Computed values

DFT-PBEsol run on orthorhombic HgCdCaF6 (Imm2, #44) (remark: without LO-TO splitting) finished: highest phonon wavenumber at q = 0 (without LO–TO splitting) = 369 cm-1
PET-OMAD-S (machine-learned potential) run on orthorhombic Cu2MoWTa4 (Amm2, #38) (remark: without LO-TO splitting) finished: highest phonon wavenumber at q = 0 (without LO–TO splitting) = 230 cm-1
HSEsol run on hexagonal ZnY3Mg3Si2 (P-62m, #189) finished: calculated band gap = 0.00 eV
DFT-PBEsol run on TiRhPdCu (Pmmm) (remark: without LO-TO splitting) finished: highest phonon wavenumber at q = 0 (without LO–TO splitting) = 243 cm-1
vdW-DF3-opt2 run on triclinic AlInCdSe3Te (P1, #1) finished: volume per atom = 28.6 Å3/atom
GFN1-xTB (tight binding) run on Si5C2Ge3 (R3m), at 8 GPa finished: volume per atom = 16.7 Å3/atom
DFT-PBEsol run on rhombohedral Pd2LaSb (R-3m, #166) finished: minimum optical phonon frequency ω_min at the Γ point (imaginary modes negative) = 43.20 cm-1, basal-plane ρ_e-ph at room temperature = 22.18 uOhm cm, e-ph resistivity at room temperature (I ∥ c) = 54.52 uOhm cm, electron-phonon coupling parameter = 0.476, conduction-electron mean free path at room temperature = 6.379 nm
DFT-HSE06 run on tetragonal In4GaZnLa6 (I4/mmm, #139) finished: DOS within ~0.4 eV of E_F = 0.506 states/eV per atom, Γ-point frequency of the computational cell's topmost phonon branch = 157.3 cm-1, mixing energy relative to La3ZnIn2 and La3GaIn2 in the P4/mmm structure = -9.257 meV per atom
DFT-PBEsol run on monoclinic SnPb2MgTe2S2 (P2/m, #10) finished: modulus of rigidity (Hill average) = 26.87 GPa, VRH-averaged elastic modulus E = 68.84 GPa, Γ-point frequency of the computational cell's topmost phonon branch = 240.2 cm-1, Poisson's ratio (Hill) = 0.281, isotropic aggregate V_P = 3.640 km/s, polycrystalline transverse sound velocity = 2.009 km/s
DFT-PBEsol run on monoclinic PbSnTl2S3 (Cm, #8) finished: minimum optical phonon frequency ω_min at the Γ point (imaginary modes negative) = 33.74 cm-1
WC run on monoclinic Zn3V2Nb (C2/m, #12) finished: DOS within ~0.2 eV of E_F = 0.721 states/eV per atom
DFT-PBEsol run on tetragonal BiGa2Rh4Nb4Sb (I-4, #82) finished: volume per atom = 18.5 Å3/atom
vdW-DF3-opt1 run on tetragonal BiGa2Sr (P4/mmm, #123), on the lattice of SrSn2Bi (remark: doubtful) finished: mean magnitude of the group velocity on the Fermi surface = 5.836 10⁵ m/s
rSCAN run on WC-type ZrTe finished: volume per atom = 24.2 Å3/atom; vs experiment: volume 23.68 Å³/atom (diffraction)
GFN1-xTB (tight binding) run on rhombohedral Bi2MgTe4 (R-3m, #166), +2.4% shear strain between [0001] and [1-100] (remark: without LO-TO splitting) finished: highest phonon wavenumber at q = 0 (without LO–TO splitting) = 261 cm-1
DFT-r2SCAN run on tetragonal SnPb3SeTe3 (P4/mmm, #123), +1% biaxial strain in the (001) plane finished: minimum optical phonon frequency ω_min at the Γ point (imaginary modes negative) = -59.79 cm-1